First-principles data

CaMgRuH6 [F-43m]; GW (G0W0 from r2SCAN); calculated largest Eg near the Fermi energy 4.226 eV; calculated ε(lowest unoccupied) − ε(highest occupied) 4.226 eV
Rb4CdZnSn2 [C2/m]; r2SCAN; calculated largest Eg near the Fermi energy 0.468 eV; calculated ε(lowest unoccupied) − ε(highest occupied) 0.468 eV
ordered In₀.₅Al₀.₅P₀.₂₅As₀.₇₅ [Pmm2, orthorhombic], Ga-on-In substitution (next to 4 As), sublattice concentration 1/8; HSE06; calculated largest Eg near the Fermi energy 1.744 eV; calculated ε(lowest unoccupied) − ε(highest occupied) 1.744 eV
delafossite CuYO₂ [R-3m, rhombohedral], Mn-on-Cu substitution, sublattice concentration 1/7; HSE06; calculated largest Eg near the Fermi energy 1.825 eV; calculated ε(lowest unoccupied) − ε(highest occupied) 1.825 eV; total magnetization of the cell 4 μB; largest local magnetic moment (spin contribution) 3.645 μB; vs experiment: undoped CuYO2 (phase not stated): optical gap 3.5 eV
PNF2 [Cmc21], Sb substituting for P, 1 in 8; rVV10; calculated largest Eg near the Fermi energy 2.817 eV; calculated ε(lowest unoccupied) − ε(highest occupied) 2.817 eV
AgCaAsO₄ [Cmcm, orthorhombic], neutral As-on-Ag antisite defect, periodic cell with 28 atoms; HSE06; calculated largest Eg near the Fermi energy 1.976 eV; calculated ε(lowest unoccupied) − ε(highest occupied) 1.976 eV; total magnetization of the cell 2 μB; largest local magnetic moment (spin contribution) 0.702 μB
wolframite-type WZnO₄, Sc-on-Zn substitution, dopant: Sc, 25%; HSE06; calculated largest Eg near the Fermi energy 3.870 eV; calculated ε(lowest unoccupied) − ε(highest occupied) 0.464 eV; total magnetization of the cell 1 μB; largest local magnetic moment (spin contribution) 0.281 μB
In2MnZnF6 [Fm-3m], Sb substituting for Mn, 1 in 4; PBE0 (remark: doubtful: the moment doesn't fit the electron count, so bands are partly filled on this k-mesh); calculated largest Eg near the Fermi energy 3.754 eV; calculated ε(lowest unoccupied) − ε(highest occupied) 0.000 eV; total magnetization of the cell 14.5 μB; largest local magnetic moment (spin contribution) 4.468 μB
Bi₂Cs₃Cl₉ [P321, trigonal], Cd-on-Bi substitution, sublattice concentration 1/4; r2SCAN (remark: doubtful: the moment doesn't fit the electron count, so bands are partly filled on this k-mesh); calculated largest Eg near the Fermi energy 3.503 eV; calculated ε(lowest unoccupied) − ε(highest occupied) 0.000 eV; vs experiment: undoped Bi2Cs3Cl9 (Pnma): optical gap 3.28 eV (spectroscopic ellipsometry)
ordered Hg₀.₂Zn₀.₈S [I-4, tetragonal], neutral vacancy on the Hg sublattice, periodic cell with 40 atoms; r2SCAN+D4 (remark: doubtful: the moment doesn't fit the electron count, so bands are partly filled on this k-mesh); calculated largest Eg near the Fermi energy 2.013 eV; calculated ε(lowest unoccupied) − ε(highest occupied) 0.000 eV
PtKRbTe₂ [Imm2, orthorhombic], Na-on-Rb substitution, sublattice concentration 1/8; PBEsol; calculated largest Eg near the Fermi energy 0.678 eV; calculated ε(lowest unoccupied) − ε(highest occupied) 0.678 eV
ordered Ba₀.₅Sr₀.₅Te [R-3m, rhombohedral]; HSE06; calculated largest Eg near the Fermi energy 2.365 eV; calculated ε(lowest unoccupied) − ε(highest occupied) 2.365 eV
ordered Cd₀.₅Zn₀.₅Te [P1, triclinic], neutral vacancy on the Cd sublattice (site 4 of 4), periodic cell with 32 atoms; HSE06; calculated largest Eg near the Fermi energy 1.746 eV; calculated ε(lowest unoccupied) − ε(highest occupied) 0.000 eV
Bi₂Ge₃O₉ [P6₃/m, hexagonal], As-on-Bi substitution, sublattice concentration 1/4; MVS; calculated largest Eg near the Fermi energy 4.262 eV; calculated ε(lowest unoccupied) − ε(highest occupied) 4.262 eV
ScF3 [Pm-3m], Sn substituting for Sc, 1 in 8; PBEsol; calculated largest Eg near the Fermi energy 3.712 eV; calculated ε(lowest unoccupied) − ε(highest occupied) 0.000 eV
rock salt CaO [Fm-3m, cubic]; PBEsol; calculated largest Eg near the Fermi energy 3.545 eV; calculated ε(lowest unoccupied) − ε(highest occupied) 3.545 eV; vs experiment: band gap 6.9 eV (direct, from optical data)
NaBS2 [R-3c], Sb substituting for S (2-fold site), 1 in 24; vdW-DF-C09; calculated largest Eg near the Fermi energy 1.713 eV; calculated ε(lowest unoccupied) − ε(highest occupied) 0.506 eV
Ta₈Ca₈SO₂₇ [Pmm2, orthorhombic]; vdW-DF3-opt2; calculated largest Eg near the Fermi energy 1.938 eV; calculated ε(lowest unoccupied) − ε(highest occupied) 1.938 eV
Cu₂BaSb₂Se₆ [P-1, triclinic], neutral vacancy on the Se sublattice (next to 1 Cu and 2 Sb), periodic cell with 33 atoms; HSE06; calculated largest Eg near the Fermi energy 1.142 eV; calculated ε(lowest unoccupied) − ε(highest occupied) 1.142 eV
K₂TeI₄ [I4/mmm, tetragonal], Br-on-I substitution, sublattice concentration 1/16; N12-SX; calculated largest Eg near the Fermi energy 2.396 eV; calculated ε(lowest unoccupied) − ε(highest occupied) 2.396 eV
PbCuF₆ [P-1, triclinic]; LDA+U; calculated largest Eg near the Fermi energy 0.630 eV; calculated ε(lowest unoccupied) − ε(highest occupied) 0.630 eV
InGa7Se5S3 [P1]; PBEsol+D3; calculated largest Eg near the Fermi energy 0.999 eV; calculated ε(lowest unoccupied) − ε(highest occupied) 0.999 eV
CuLa₃GeS₇ [P6₃, hexagonal], Cd-on-Cu substitution, sublattice concentration 1/4; BLYP+D3; calculated largest Eg near the Fermi energy 1.900 eV; calculated ε(lowest unoccupied) − ε(highest occupied) 0.000 eV; vs experiment: undoped CuLa3GeS7 (hexagonal, P63): band gap 2.57 eV (approximate)
SnIn₂MgAs₄ [I-42m, tetragonal], Pb-on-In substitution, sublattice concentration 1/10; HSE06; calculated largest Eg near the Fermi energy 0.588 eV; calculated ε(lowest unoccupied) − ε(highest occupied) 0.000 eV
ordered Ge₀.₂₅Si₀.₇₅ [P-4m2, tetragonal], P-on-Ge substitution (site 1 of 2), sublattice concentration 1/12; PBEsol; calculated largest Eg near the Fermi energy 0.243 eV; calculated ε(lowest unoccupied) − ε(highest occupied) 0.000 eV
AlInCaS₄ [Cmcm, orthorhombic], neutral In-on-Al antisite defect, periodic cell with 28 atoms; PBEsol; calculated largest Eg near the Fermi energy 1.385 eV; calculated ε(lowest unoccupied) − ε(highest occupied) 1.385 eV
BiCsO₂ [C2/c, monoclinic]; HSE06; calculated largest Eg near the Fermi energy 3.422 eV; calculated ε(lowest unoccupied) − ε(highest occupied) 3.422 eV
orthorhombic NbKO₃, Zr-on-Nb substitution, sublattice concentration 1/8; HSE06; calculated largest Eg near the Fermi energy 3.275 eV; calculated ε(lowest unoccupied) − ε(highest occupied) 0.000 eV; largest local magnetic moment (spin contribution) 0.077 μB
ordered CdS₀.₇₅Se₀.₂₅ [R3m, rhombohedral], Al-on-Cd substitution (site 1 of 8), sublattice concentration 1/24; PBEsol (remark: doubtful: the cell, or its vacuum, may be too small for this result); calculated largest Eg near the Fermi energy 0.364 eV
chalcopyrite InCuSe₂, Sb-on-In substitution, dopant: Sb, 10%; HISS; calculated largest Eg near the Fermi energy 1.145 eV; calculated ε(lowest unoccupied) − ε(highest occupied) 1.145 eV; vs experiment: undoped InCuSe2 (chalcopyrite, I-42d): band gap 1.04 eV (single crystal, 300 K, spectroscopic ellipsometry)
Hg₂SiS₄ [I-4, tetragonal], neutral vacancy on the Si sublattice, periodic cell with 35 atoms; PBEsol; calculated largest Eg near the Fermi energy 0.992 eV; calculated ε(lowest unoccupied) − ε(highest occupied) 0.992 eV
Mn₃Rb₂S₄ [Ibam, orthorhombic], neutral O interstitial, periodic cell with 36 atoms; HSE06 (remark: not the ground state); calculated largest Eg near the Fermi energy 1.504 eV; calculated ε(lowest unoccupied) − ε(highest occupied) 0.261 eV; total magnetization of the cell 58 μB; largest local magnetic moment (spin contribution) 4.481 μB